ordered Ga0.875Al0.125As (No. 115)
functional: PBEsol
lattice constant a: 4.008 Å
lattice parameter c: 22.59 Å
mass density: 5.101 g/cc
average nearest-neighbor distance ⟨dNN⟩: 2.451 Å

Rb2TeCl3Br3 (No. 160), +4.5% [11-20] uniaxial strain, lateral dimensions fixed
functional: PBEsol
remark: doubtful
direction-averaged hole mass mh (harmonic mean): 1.845 m0

TiNbN2 (No. 150)
functional: PBE
remark: doubtful: it includes the strain energy of another functional's geometry
ΔEf: -1.5 eV/atom

zinc-blende GaN (No. 216), under uniaxial strain of +2.4% in the [001] direction
functional: PET-OMAD-S (machine-learned potential)
V/N: 11 Å^3/atom
expt.: unstrained GaN (P63mc): volume = 11.52 Å³/atom (diffraction)

GaSb (No. 119), at 0.5 GPa
functional: optB88-vdW
V/N: 25 Å^3/atom

Ba2SrTi3O9 (No. 65), under uniaxial strain of -1.6% in the [100] direction
functional: PBEsol
V/N: 12 Å^3/atom

MgO, atomically thin sheet
functional: LDA
VBM depth below vacuum: 5.0 eV

Ti3SeS2 (No. 187)
functional: GFN1-xTB (tight binding)
lowest zone-centre optic mode frequency (negative when imaginary): 90.36 cm-1

anhydrite (CaSO4) (No. 63), under uniaxial strain of +1.6% in the [100] direction
functional: r²SCAN
largest S–ligand distance in the first coordination shell: 1.476 Å
strain averaged over the two transverse directions: -0.201 %

Na2PdC2 (No. 164), biaxial ε∥ = +2.4%, (0001) plane
functional: PBEsol
V/N: 19 Å^3/atom

ZrBeSi (No. 194), biaxial ε∥ = -1.5%, (10-10) plane
functional: CHGNet 0.3.0 (machine-learned potential)
V/N: 15 Å^3/atom

cubic AlAs, biaxial ε∥ = +1%, (001) plane
functional: GFN1-xTB (tight binding)
strain-induced change in total energy: 0.985 meV per atom
⟨σ∥⟩ (tension positive): 0.722 GPa

HgPbSSe (No. 160)
functional: PBE
remark: doubtful
average nearest-neighbor distance ⟨dNN⟩: 2.872 Å

Sr3HfTi2O9 (P4/mmm), -1.6% biaxial strain in the (110) plane
functional: r²SCAN
strain-induced change in total energy: 8.195 meV per atom
⟨σ∥⟩ (tension positive): -6.417 GPa

Ag2PdBr4 (No. 123)
functional: HSE06@PBE
theoretical bandgap: 1.5 eV

B82 Ni2In, at 4 GPa
functional: PBE
relative volume change: -2.675 %

Ba2SrZr3O9 (No. 123)
functional: PBEsol
electron band mass: 0.49 m0

TaRuO4 (No. 14)
functional: PBEsol
magnetic moment per atom: 0.1 μ_B/atom

ordered TaReSe0.5Te3.5 (No. 156)
functional: r2SCAN+rVV10
V/N: 26 Å^3/atom

LiBiO3 (No. 161)
functional: LDA
ΔEf: -1.5 eV/atom

Ga4As3Sb (Amm2), on the lattice of Ga4P3Sb
functional: PBEsol
remark: doubtful: the gap is so narrow that the bands may be crossed or inverted
theoretical direct band gap: 0.106 eV
expt.: GaAs0.75Sb0.25 (alloy, F-43m): band gap = 1.08 eV (film, 300 K, photoemission)

Tl2SbBi (No. 123), under uniaxial strain of -1% in the [001] direction
functional: PBEsol
lattice constant a: 4.752 Å
lattice parameter c: 5.127 Å
mass density: 10.61 g/cc
average nearest-neighbor distance ⟨dNN⟩: 3.360 Å
shortest Tl nearest-neighbour distance: 3.360 Å
largest Tl–ligand distance in the first coordination shell: 3.495 Å

BaCaSi4 (P2/m), -1% uniaxial strain along [010]
functional: PBE
lattice constant a: 5.224 Å
b-axis lattice constant: 3.963 Å
lattice parameter c: 6.897 Å
mass density: 3.370 g/cc
average nearest-neighbor distance ⟨dNN⟩: 2.650 Å
shortest Si nearest-neighbour distance: 2.397 Å

α-cristobalite SiO2 (P41212)
functional: rigid-ion Morse (force field)
G_Hill: 39.02 GPa
E_Hill: 66.77 GPa
elastic stiffness coefficient c11: 61.54 GPa
elastic stiffness coefficient c12: 8.63 GPa
elastic stiffness coefficient c13: -4.77 GPa
elastic stiffness coefficient c33: 40.93 GPa
expt.: shear modulus = 39.1 GPa (low cristobalite), Young's modulus = 65.2 GPa (low cristobalite), C11 = 59.4 GPa (Brillouin scattering), C12 = 3.8 GPa (Brillouin scattering), C13 = -4.4 GPa (Brillouin scattering), C33 = 42.4 GPa (single crystal, Brillouin scattering)

ordered Mg0.5Zn0.5SnO3 (No. 146)
functional: rigid-ion Morse (force field)
G_Hill: 64.33 GPa
E_Hill: 168.8 GPa
elastic stiffness coefficient c11: 288.3 GPa
elastic stiffness coefficient c12: 115.1 GPa
elastic stiffness coefficient c13: 81.45 GPa
elastic stiffness coefficient c33: 228.0 GPa

LiBeBi (P4/nmm)
functional: WC
theoretical bandgap: 0.3 eV

ordered Cd0.5Zn0.5Te (No. 156)
functional: HSEsol
theoretical bandgap: 1.5 eV

NaCl-type AgCl
functional: PBE0@PBE
theoretical bandgap: 3.1 eV
expt.: band gap = 3.25 eV (0 K, indirect)

Bi2RuAlO6 (No. 123), at 8 GPa
functional: PBE+U
density of states within about 0.2 eV of the Fermi energy: 0.327 states/eV per atom
degree of spin polarisation around EF: -15.13 %
maximum local spin moment: 0.742 μ_B

LaScSb2O6 (No. 160)
functional: SevenNet-0+D3(BJ) (machine-learned potential)
lowest zone-centre optic mode frequency (negative when imaginary): -64.11 cm-1

chalcopyrite MgSiP2 (No. 122), biaxial ε∥ = +3%, (001) plane
functional: mBJ
direction-averaged hole mass mh (harmonic mean): 0.416 m0

WReS4 (P-6m2)
functional: PBE+D3(BJ)
lattice constant a: 3.148 Å
lattice parameter c: 11.97 Å
mass density: 8.053 g/cc
average nearest-neighbor distance ⟨dNN⟩: 2.401 Å